[r²SCAN+rVV10] Bi3SbTe6 [Pm, No. 6], ultrathin sheet, 1L: ionization potential = 5.44 eV
[GFN1-xTB (tight binding)] B4P3N [Cm, No. 8]: atomic volume = 10.4 Å^3/atom
[MACE-MPA-0 (machine-learned potential)] BaCaHf2O6 [I-42m, No. 121]: frequency of the highest optical mode at Γ in the computed cell = 771.1 cm-1
[GGA-PBEsol] HfMn2 [P63/mmc]: atomic volume = 13.5 Å^3/atom; vs experiment: volume = 14.79 Å³/atom (diffraction)